HLE17 predicts that Ba₃CoN₂O in No. 123 has a magnetization M of 0.43 Bohr magnetons per atom. LAK gives Cu₂Hf₃Zn in No. 123 a magnetization M of 0.32 Bohr magnetons per atom. r2SCAN gives Al₂FeMn in No. 123 (+2% biaxial strain in the (100) plane) a magnetization M of 1.16 Bohr magnetons per atom. As measured, unstrained Al2FeMn (alloy, Pm-3m) has a saturation moment per atom of 0.4725 μB (5 K, vibrating sample magnetometry). vdW-DF-cx predicts that Co₂FeZn in No. 225 has a magnetization M of 1.18 Bohr magnetons per atom. HSE03 gives Co₂MgMn in No. 123 (remark: doubtful: it relaxed to a cell whose proportions differ from the given one's by over 8%) a magnetization M of 1.92 Bohr magnetons per atom. LDA predicts that Cu₂MnPt in No. 139 has a magnetization M of 1.00 Bohr magnetons per atom. LDA+U gives Br₂I₂MnPb in No. 12 a magnetization M of 0.83 Bohr magnetons per atom. rev-vdW-DF2+SOC predicts that MnS₄Sn in No. 10 has a magnetization M of 0.49 Bohr magnetons per atom. HSE06 predicts that Ag₂Ca₄CoCuN₂ in No. 139 (on the lattice of Sr4CoCuAg2N2) has a magnetization M of 0.14 Bohr magnetons per atom. r2SCAN predicts that AgInMnS₃ in No. 1 has a magnetization M of 0.00 Bohr magnetons per atom. r2SCAN gives W2IrCo in I4/mmm (on the lattice of W2IrRh) a magnetization M of 0.07 Bohr magnetons per atom. WC predicts that NiO₆Zn₅ in No. 12 (+3% shear strain between [100] and [010]) has a magnetization M of 0.17 Bohr magnetons per atom. LDA gives Au₅Cr in No. 65 (-1.5% biaxial strain in the (001) plane) a magnetization M of 0.00 Bohr magnetons per atom. mBEEF predicts that Ni8Li3Cu in P-3m1 has a magnetization M of 0.41 Bohr magnetons per atom. HSE06+D3(BJ) gives alpha-oxygen (O) (at 4.5 GPa) a magnetization M of 1.00 Bohr magnetons per atom. r2SCAN gives VPt in Pm-3m a magnetization M of 1.34 Bohr magnetons per atom.